Calculated properties

Q: What does MACE-MPA-0 (machine-learned potential) give for IrCoHf2Zr2Si4 in C222, orthorhombic (remark: without LO-TO splitting)?
A: The highest Γ-point phonon frequency is 508 1/cm.

Task: estimate the PBEsol result for CrMo3 in Immm, orthorhombic (remark: without LO-TO splitting).
Answer: highest Γ-point phonon frequency 284 1/cm

Q: What does PBEsol give for MoW4Ta2 in R-3m, rhombohedral (ε_[0001] = -0.8%, uniaxial) (remark: without LO-TO splitting)?
A: The highest Γ-point phonon frequency is 238 1/cm.

Task: estimate the r2SCAN result for KSeO2F in P2_1/m, monoclinic (ε_[100] = +0.8%, uniaxial) (remark: without LO-TO splitting).
Answer: highest Γ-point phonon frequency 908 1/cm

Q: What does PBEsol give for MgZn2As2 in P-3m1 (remark: without LO-TO splitting)?
A: The highest Γ-point phonon frequency is 235 1/cm.

Q: What does HSE06 give for Ti2AgAs3 in P-4m2, tetragonal (remark: without LO-TO splitting)?
A: The highest Γ-point phonon frequency is 264 1/cm.

Task: estimate the HISS result for KSeO4 in P-1, triclinic (remark: without LO-TO splitting).
Answer: highest Γ-point phonon frequency 1056 1/cm

Task: estimate the PBEsol result for Mg2Cd2HgTe5 in R3m (-2.4% biaxial strain in the (0001) plane) (remark: without LO-TO splitting).
Answer: highest Γ-point phonon frequency 279 1/cm

Task: estimate the PBEsol result for CdB in R-3m (remark: without LO-TO splitting).
Answer: highest Γ-point phonon frequency 578 1/cm

Task: estimate the r2SCAN result for LaTaO4 in P2/c (remark: without LO-TO splitting).
Answer: highest Γ-point phonon frequency 793 1/cm
When LaTaO4 (P21/c) is measured, the highest zone-centre phonon is 832 cm⁻¹ (polycrystal, 97.5% dense, infrared reflectivity fit).

Task: estimate the PBEsol result for Pb2MgSSe2 in Imm2 (+1.5% uniaxial strain along [100]) (remark: without LO-TO splitting).
Answer: highest Γ-point phonon frequency 211 1/cm

Task: estimate the GFN1-xTB (tight binding) result for 3R-NbSe2 in R3m, rhombohedral ((0001) in-plane biaxial strain of +0.5%) (remark: doubtful: it relaxed to a cell whose proportions differ from the given one's by over 8%; without LO-TO splitting).
Answer: highest Γ-point phonon frequency 262 1/cm

Q: What does r2SCAN give for Al3PO7 in R3m, rhombohedral (remark: without LO-TO splitting)?
A: The highest Γ-point phonon frequency is 1194 1/cm.

Task: estimate the EAM (force field) result for MoSi2-type AlAu2 in I4/mmm, tetragonal (remark: without LO-TO splitting).
Answer: highest Γ-point phonon frequency 225 1/cm

Task: estimate the HSE06 result for WO3 in P2_1/c, monoclinic (+3.6% [001]/[010] shear strain) (remark: without LO-TO splitting).
Answer: highest Γ-point phonon frequency 1109 1/cm

Task: estimate the GFN1-xTB (tight binding) result for B3N2P in I-4m2, tetragonal (remark: without LO-TO splitting).
Answer: highest Γ-point phonon frequency 989 1/cm

Q: What does r2SCAN give for scheelite-type BaMoO4 in I41/a (remark: without LO-TO splitting)?
A: The highest Γ-point phonon frequency is 908 1/cm.
When it is measured, the highest zone-centre phonon is 892 cm⁻¹ (spontaneous Raman).

Task: estimate the PET-OMat-S (machine-learned potential) result for InCd2AgS4 in I-42m, tetragonal ((001) in-plane biaxial strain of -1.5%) (remark: without LO-TO splitting).
Answer: highest Γ-point phonon frequency 296 1/cm

Q: What does r2SCAN give for Al2Ga3P2Sb3 in R3m, rhombohedral ((0001) in-plane biaxial strain of +0.5%) (remark: without LO-TO splitting)?
A: The highest Γ-point phonon frequency is 383 1/cm.

Q: What does HSE06 give for α-IrV in Cmmm, orthorhombic (-1.5% strain along [100], no Poisson relaxation) (remark: without LO-TO splitting)?
A: The highest Γ-point phonon frequency is 407 1/cm.

Q: What does r2SCAN give for Ti3HfP2 in I4mm, tetragonal (remark: without LO-TO splitting)?
A: The highest Γ-point phonon frequency is 403 1/cm.

Task: estimate the MACE-MPA-0 (machine-learned potential) result for InNiRuZr in F-43m, cubic (remark: without LO-TO splitting).
Answer: highest Γ-point phonon frequency 175 1/cm

Task: estimate the r2SCAN result for BiMnLaO6 in P312, trigonal (remark: not the ground state; without LO-TO splitting).
Answer: highest Γ-point phonon frequency 644 1/cm

Task: estimate the WC result for TlPO4 in I-4, tetragonal (remark: without LO-TO splitting).
Answer: highest Γ-point phonon frequency 952 1/cm

Task: estimate the PBEsol result for NaRhF6 in R-3 (remark: without LO-TO splitting).
Answer: highest Γ-point phonon frequency 640 1/cm

Q: What does r2SCAN give for In2NSb in R3m, rhombohedral (remark: without LO-TO splitting)?
A: The highest Γ-point phonon frequency is 569 1/cm.

Q: What does SevenNet-l3i5 (machine-learned potential) give for GaIn3PSb3 in Pm, monoclinic (remark: without LO-TO splitting)?
A: The highest Γ-point phonon frequency is 295 1/cm.

Task: estimate the PET-OMat-S (machine-learned potential) result for AlNi3Ti2 in P4/mmm, tetragonal (remark: without LO-TO splitting).
Answer: highest Γ-point phonon frequency 310 1/cm

Task: estimate the HSE06 result for kesterite ZnCu2GeS4 ((100) plane strained biaxially by +3%, remaining dimensions unchanged) (remark: without LO-TO splitting).
Answer: highest Γ-point phonon frequency 356 1/cm

Q: What does PET-MAD-S 1.6 (machine-learned potential) give for Ru5Ir in P-62m (remark: without LO-TO splitting)?
A: The highest Γ-point phonon frequency is 240 1/cm.

Task: estimate the PBEsol result for Al6Si5 in R-3c, rhombohedral (remark: without LO-TO splitting).
Answer: highest Γ-point phonon frequency 433 1/cm

Task: estimate the HSEsol result for Cu3Au-type Ni3Pt ((110) in-plane biaxial strain of +2%) (remark: doubtful: the cells may be in different spin or electronic states, so their differences needn't come from the stated change; without LO-TO splitting).
Answer: highest Γ-point phonon frequency 277 1/cm